First-principles data

compound	symmetry	system	theory	remark	highest-frequency Γ mode without LO–TO splitting [cm^-1]	measured
Ti2W	I4/mmm, No. 139	-	r²SCAN	without LO-TO splitting	277	-
CoNi5	P4/mmm, No. 123	-1.6% uniaxial strain along [110]	r²SCAN	without LO-TO splitting	296	-
TaW3	P2/m, No. 10	-	MACE-MPA-0 (machine-learned potential)	without LO-TO splitting	196	-
GaSc	Cmcm, No. 63	-	PET-OMat-S (machine-learned potential)	without LO-TO splitting	234	-
SrMgAl2Ge2	P-3m1	-	PET-OMAD-S (machine-learned potential)	without LO-TO splitting	279	-
LaNRhSi	P4/nmm, No. 129	-	HSE06	without LO-TO splitting	797	-
Ca2LaO6Ta	C2/m, No. 12	-	GGA-PBEsol	without LO-TO splitting	762	-
Si2GeSn	Cm	-0.5% uniaxial strain along [010]	GGA-PBEsol	without LO-TO splitting	427	-
B2Co2MnNi	Fmm2, No. 42	+1.5% shear strain between [001] and [100]	r²SCAN	without LO-TO splitting	575	-
KZn4Sb3	P4/mmm	-	HSE06	without LO-TO splitting	191	-
IrNb	P4/mmm, No. 123	+0.8% biaxial strain in the (110) plane	GGA-PBEsol	without LO-TO splitting	204	-
BeHg4S4Se	R3m, No. 160	-	r²SCAN	without LO-TO splitting	599	-
YPtP2	I-4m2	-	GGA-PBEsol	without LO-TO splitting	439	-
MgO6RuSi2	C2/m, No. 12	-	r²SCAN	without LO-TO splitting	1081	-
lutetium tantalate	Cmc2_1, No. 36	-	MACE-MPA-0+D3(BJ) (machine-learned potential)	without LO-TO splitting	926	-
As2KMg2Rb	P4mm, No. 99	-	GGA-PBEsol	without LO-TO splitting	292	-
NiPt	Pm-3m	-	GGA-PBEsol	without LO-TO splitting	219	-
GaNTi2	R-3m, No. 166	+0.75% shear strain between [1-100] and [0001]	r²SCAN	without LO-TO splitting	598	-
AsBa2I	R-3m, No. 166	-	r²SCAN	without LO-TO splitting	138	-
CuCdGaS3	Cm	-	HSE06	without LO-TO splitting	377	-
perovskite gadolinium scandate	-	-	HSE06	without LO-TO splitting	669	highest zone-centre phonon = 669 cm⁻¹ (single crystal, polarized Raman scattering at room temperature)
CaCdPH	P63mc	-	SevenNet-0 (machine-learned potential)	without LO-TO splitting	1098	-
Ga3Ru2	I4/mmm, No. 139	-	GGA-PBEsol	without LO-TO splitting	238	-
SrPbF6	R-3	+4.5% shear strain between [1-100] and [11-20]	GGA-PBEsol	without LO-TO splitting	540	-
CaGa2Zn	R-3m, No. 166	-	PET-OMAD-S (machine-learned potential)	without LO-TO splitting	209	-
Rh9Ta2Zr	P-3m1, No. 164	+2% uniaxial strain along [11-20], other dimensions held	GGA-PBEsol	without LO-TO splitting	244	-
Bi2NOSc4Zr2	I4/mmm, No. 139	-	HSE06	without LO-TO splitting	478	-
KLi2S4Sb	I-42m, No. 121	+4.5% shear strain between [110] and [001]	r²SCAN	without LO-TO splitting	387	-
CV2	P-3m1, No. 164	+2.4% uniaxial strain along [11-20]	LDA	doubtful: the cells may differ in a second way, such as a distortion that only some of them made, so their differences needn't come from the stated change; without LO-TO splitting	764	-
Ag3Cu	I4/mmm	-	GGA-PBEsol	without LO-TO splitting	192	-
Cd3PbSTe3	P3m1	-	BEEF-vdW	without LO-TO splitting	230	-
beta-tin	I4_1/amd, No. 141	-	GFN1-xTB (tight binding)	without LO-TO splitting	207	highest zone-centre phonon = 132.5 cm⁻¹ (β-Sn, Γ5 mode, neutron scattering)